First-principles data

orthorhombic InAl$_4$Sb$_5$ (Imm2) (biaxial ε$_∥$ = +1.5%, (001) plane) was studied in hybrid DFT (HSE06), where its calculated bandgap energy equals 1.54 eV.

Within DFT (PBEsol), MgCd4Te5 (R3m) is found to have an E$_{form}$ of -0.47 eV atom⁻¹.

orthorhombic PtNiSi$_2$ (Pmc2$_1$) was studied in DFT (r2SCAN), where its electron-phonon interaction constant lambda equals 0.273 and its electronic mean free path ℓ at 300 K equals 10.56 nm.

cubic Laves phase NbCo$_2$ (+3% strain along the [111] axis, no transverse cell relaxation) was studied in DFT (PBEsol) (remark: without LO-TO splitting), where its maximum zone-center phonon frequency (no LO-TO splitting) equals 348 cm^-1.

orthorhombic PbGe$_5$SiC (Pmm2) was studied in PET-OMAD-S (machine-learned potential), where its average volume per atom equals 20.8 Å^3/atom.

Within TM, NbV2Al (I4/mmm) is found to have an average volume per atom of 15.0 Å^3/atom.

cubic HfVF$_6$ (Fm$\bar{3}$m) was studied in DFT (PBEsol) (remark: without LO-TO splitting), where its maximum zone-center phonon frequency (no LO-TO splitting) equals 624 cm^-1.

Within DFT (r2SCAN), rhombohedral Li$_7$TaO$_6$ (R3) (remark: without LO-TO splitting) is found to have a maximum zone-center phonon frequency (no LO-TO splitting) of 757 cm^-1.

Within hybrid DFT (HSE06), tetragonal Ti$_2$WNbC$_4$ (P4mm) is found to have a calculated bandgap energy of 0.00 eV.

Within B1WC, cubic ZrNH (F$\bar{4}$3m) is found to have a calculated bandgap energy of 2.72 eV.

LaCo2GeP (I4mm) was studied in DFT (PBEsol), where its average volume per atom equals 15.7 Å^3/atom.

Within hybrid DFT (HSE06), rhombohedral In$_5$PAs$_4$ (R3m) is found to have an average volume per atom of 27.9 Å^3/atom.

cubic TiCo$_3$B (Pm$\bar{3}$m) was studied in hybrid DFT (HSE06) (remark: without LO-TO splitting), where its maximum zone-center phonon frequency (no LO-TO splitting) equals 742 cm^-1.

YTi2Al6 (P6/mmm) was studied in hybrid DFT (HSE06), where its bulk modulus B$_0$ equals 101 GPa.

monoclinic LaHS$_2$ (P2$_1$/m) (-3% strain along the [100] axis, no transverse cell relaxation) was studied in hybrid DFT (HSE06), where its calculated bandgap energy equals 3.29 eV.

cubic Zr$_6$InZn (Pm$\bar{3}$) was studied in SevenNet-l3i5 (machine-learned potential), where its E$_{form}$ equals -0.16 eV atom⁻¹.

Within PET-OMat-S (machine-learned potential), rhombohedral aluminum monoxycarbide (Al$_2$CO) (R$\bar{3}$m) (biaxial ε$_∥$ = +1.5%, (10$\bar{1}$0) plane) is found to have a mean phonon thermal conductivity κ$_{ph}$ at a temperature of 300 K of 8.335 W/mK, a κ$_L$ perpendicular to c at 300 K of 9.044 W/mK, a κ$_L$,c(300 K) of 6.918 W/mK and an average κ$_L$ at 300 K (isotopically pure) of 8.343 W/mK.

tetragonal LaMg$_4$Ge$_3$ (P4/mmm) was studied in MS1, where its E$_{form}$ equals -0.43 eV atom⁻¹.

Within rSCAN, tetragonal KHI$_2$ (I4/mcm) is found to have an average volume per atom of 35.0 Å^3/atom.

When unstrained MgWO4 (P2/c) is measured, the band gap is 4.95 eV (77 K, excitation threshold of thermally stimulated luminescence). Within SCAN+rVV10, wolframite-type magnesium tungsten oxide (P2/c) (biaxial ε$_∥$ = -1%, (001) plane) is found to have a calculated bandgap energy of 3.73 eV.

trigonal Ba$_2$SrAs$_2$ (P$\bar{3}$m1) (biaxial ε$_∥$ = +1.5%, (0001) plane) was studied in hybrid DFT (HSE06), where its frequency of the lowest Γ-point optical mode (negative values denote imaginary frequencies) equals 71.46 cm^-1.

tetragonal K$_2$AlH$_5$ (P4/mmm) was studied in PET-OMAD-S (machine-learned potential), where its bulk modulus B$_0$ equals 19 GPa.

Within DFT (LDA), SiGeCl4 (Pmn21) is found to have a frequency of the lowest Γ-point optical mode (negative values denote imaginary frequencies) of 21.00 cm^-1.

orthorhombic LaNiPdAs$_2$ (F222) was studied in hybrid DFT (HSE06), where its average volume per atom equals 18.2 Å^3/atom.